AgBiO2 (space group P4mm) by PBE+D3(BJ) -> atomic volume 15.2 A^3/atom
HfPtS4 (space group P2/m), +1.5% biaxial strain in the (100) plane, other dimensions held by GW (G0W0@PBE) -> calculated energy band gap 1.36 eV
CsPbSnI5 (space group Fmmm), +0.5% uniaxial strain along [010] by GGA-PBE -> atomic volume 44.7 A^3/atom
calcium orthostannate (Ca2SnO4) (space group Pbam), +3.6% shear strain between [100] and [010] by GGA-PBEsol -> average distance from each atom to its closest neighbor 2.152 angstrom, shortest Ca–X distance (X in the first shell) 2.310 angstrom, largest Ca–ligand distance in the first coordination shell 2.794 angstrom
Sn2Pt2S4Te3Se, sheet, +3% uniaxial strain along a shortest lattice vector by GGA-PBEsol (remark: doubtful) -> workfunction 4.76 eV
WMoO6 (space group P4/nmm), +1% biaxial strain in the (001) plane by SevenNet-l3i5 (machine-learned potential) -> E_strain 3.547 meV/atom, average in-plane normal stress (+ tensile, − compressive) 3.919 GPa
ReC2 (space group P63/mmc) by PET-OMat-S (machine-learned potential) -> heat of formation 1.28 eV atom⁻¹
CoCu (space group Cmme) by GGA-PBEsol -> net magnetization 0.86 μB per atom
Ru3IrO8 (space group C2/m) by GGA-PBEsol -> heat of formation -1.10 eV atom⁻¹
Sn2HfRuO6 (space group P4/mmm) by RPBE -> heat of formation -1.46 eV atom⁻¹
Si3CGe2 (space group P3m1), +1% biaxial strain in the (0001) plane by MACE-MPA-0 (machine-learned potential) -> E_strain 1.392 meV/atom, average in-plane normal stress (+ tensile, − compressive) 1.248 GPa
ScAl3O6 (space group R3) by MACE-MPA-0+D3(BJ) (machine-learned potential) -> polycrystalline shear modulus in the Voigt-Reuss-Hill approximation 116.8 GPa, modulus of elasticity (Hill average) 296.0 GPa, elastic stiffness constant C11 406.3 GPa, elastic stiffness constant C12 165.6 GPa, elastic stiffness constant C13 114.0 GPa, elastic stiffness constant C33 330.2 GPa
lanthanum aluminum oxide (LaAlO3) (space group P3m1) by GGA-PBEsol -> calculated energy band gap 2.34 eV [experiment: LaAlO3 (R-3c): band gap = 5.6 eV (single crystal, optical measurement)]
Co2Ag2AlAs (space group P3m1) by GGA-PBE (remark: doubtful) -> net magnetization 0.06 μB per atom
orthorhombic nickel monosilicide (space group Pnma) by GFN1-xTB (tight binding) (remark: doubtful: it relaxed to a cell whose proportions differ from the given one's by over 8%) -> lowest q = 0 optical phonon frequency ν_opt (minus sign if imaginary) 71.91 cm-1
Ta2F (space group C2/m) by PW91 -> atomic volume 16.3 A^3/atom